First-principles data

GeCAs2O (No. 9)
functional: MACE-MPA-0 (machine-learned potential)
heat of formation: -0.03 eV per atom

titanium zirconium nitride (TiZrN2) (No. 187)
functional: PBE
heat of formation: -1.66 eV per atom

HfZrCN (P-6m2), 4 + 4 superlattice
functional: PBE
heat of formation: -1.22 eV per atom

strontium calcium nitride (SrCaN) (No. 13), (2,2) superlattice
functional: PET-OMat-S (machine-learned potential)
heat of formation: -0.68 eV per atom

manganese cobalt silicide (MnCoSi) (No. 194)
functional: PBEsol
heat of formation: -0.48 eV per atom

cesium potassium tin iodide (CsKSn2I6) (No. 123), (2,2) superlattice
functional: PET-OMat-S+D3(BJ) (machine-learned potential)
heat of formation: -1.17 eV per atom

TiTaRu2 intermetallic (No. 123)
functional: LDA
remark: doubtful: it includes the strain energy of another functional's geometry
heat of formation: -0.51 eV per atom

MgGeP2 (I-42d)
functional: MACE-MPA-0 (machine-learned potential)
heat of formation: -0.32 eV per atom

MoWRu4Co2 intermetallic (No. 187), (1,1) superlattice
functional: LDA
remark: doubtful
heat of formation: 0.14 eV per atom

ε-Ti2N (P42/mnm)
functional: PBE
heat of formation: -1.34 eV per atom
measured: formation enthalpy = -397.4 kJ/mol (handbook value quoted as experimental)

Pb4C2SnGe (No. 156), (1,1) superlattice
functional: LDA
heat of formation: 0.99 eV per atom

half-Heusler MgCuSb (F-43m)
functional: r2SCAN
heat of formation: -0.34 eV per atom